rhombohedral ZnBi2GeO6 in R3, no. 146
functional: PBEsol
remark: doubtful
hole mass (harmonic mean over directions): 1.647 m_e

orthorhombic Co4HfNbSi4 in Cmmm, no. 65, (010) in-plane biaxial strain of +2.4%
functional: PBE+SOC
density of states within about 0.2 eV of the Fermi level: 0.637 states/eV per atom

trigonal Te in P3121, +1.5% biaxial strain in the (11-20) plane, other dimensions held
functional: PBE+D3(BJ)
energy relative to the unstrained cell: 4.538 meV/atom
mean in-plane stress, positive in tension: 1.437 GPa

orthorhombic CaSeO4 in Cmcm, no. 63
functional: PBEsol
remark: doubtful
hole mass (harmonic mean over directions): 3.380 m_e

trigonal MoReS3Se in P3m1, no. 156
functional: PBE
density of states within about 0.2 eV of the Fermi level: 0.407 states/eV per atom

NaLiFe2O4 in Imma
functional: PBE+U
net moment: 0.00 μB per atom

cubic ReSTe in F-43m, no. 216
functional: PBE
volume: 22.0 Å³ per atom
experiment: volume 21.19 Å³/atom (diffraction)

rhombohedral Y5N3P2 in R-3m, no. 166
functional: PET-OMat-S (machine-learned potential)
elastic constant C44: 93.80 GPa

cubic PbTiO3 in Pm-3m
functional: r2SCAN
calculated smallest direct gap: 1.905 eV

TaSiAs in P4/nmm, +1% biaxial strain in the (001) plane
functional: LDA
density of states within about 0.2 eV of the Fermi level: 0.259 states/eV per atom
energy relative to the unstrained cell: 3.446 meV/atom
mean in-plane stress, positive in tension: 3.576 GPa

In2Ga2SSe3 in R3m, +0.8% biaxial strain in the (0001) plane
functional: PBE+D3(BJ)
volume: 26.2 Å³ per atom

monoclinic Y2GeSiO7 in Cm, no. 8, (010) in-plane biaxial strain of +0.75%
functional: MACE-MPA-0 (machine-learned potential)
energy relative to the unstrained cell: 0.947 meV/atom
mean in-plane stress, positive in tension: 1.447 GPa

orthorhombic HfPbSi2O8 in Pmmm, no. 47
functional: SevenNet-l3i5 (machine-learned potential)
shear modulus (Hill average): 79.64 GPa
Young's modulus (Hill average): 208.0 GPa

monoclinic ordered Ta0.25Nb0.75O2 in C2/m, no. 12, under 5 GPa pressure
functional: LDA
density of states within about 0.4 eV of the Fermi level: 0.441 states/eV per atom

trigonal Bi3ScO6 in P3m1, no. 156
functional: PBEsol
energy of formation: -1.74 eV per atom

Sc2BiSbSe4Te2, sheet
functional: PBEsol
hole mass (harmonic mean over directions): 0.394 m_e

SrBaHf2O6 in P4/mmm
functional: PBE
remark: doubtful
energy of formation: -3.39 eV per atom

cubic K2SbNbO6 in Fm-3m, no. 225
functional: PBE
Poisson's ratio (Hill average): 0.206
longitudinal speed of sound in a polycrystal: 7.787 km/s
transverse speed of sound in a polycrystal: 4.738 km/s
elastic Debye temperature: 657.8 K

hexagonal MoReTe4 in P-6m2, no. 187
functional: r2SCAN
remark: doubtful: it includes the strain energy of another functional's geometry
energy of formation: -0.04 eV per atom

luzonite Al0.25Ga0.75As in P-43m, no. 215
functional: PET-OMAD-S (machine-learned potential)
volume: 22.8 Å³ per atom

monoclinic ordered In0.4Ga0.6As in C2, no. 5, uniaxial [100] strain of -3.6%, laterally clamped
functional: PBEsol
remark: doubtful
energy relative to the unstrained cell: 11.66 meV/atom

HfGeN2 in P4/mmm
functional: PBE
density of states within about 0.2 eV of the Fermi level: 0.355 states/eV per atom
mean Fermi velocity: 6.999 10⁵ m/s
shear modulus (Hill average): 81.94 GPa
Young's modulus (Hill average): 214.9 GPa
elastic constant C11: 324.5 GPa
elastic constant C12: 138.5 GPa

chalcopyrite MgSnAs2
functional: r²SCAN+D3(BJ)
elastic Debye temperature: 262.3 K

SnSi5C6 in C2, +1.6% biaxial strain in the (100) plane
functional: r2SCAN
lattice constant a: 9.948 Å
lattice constant b: 4.540 Å
lattice constant c: 6.420 Å
density: 4.005 g/cm³
mean distance to the nearest neighbour: 1.915 Å
shortest distance from C to its first shell of neighbours: 1.888 Å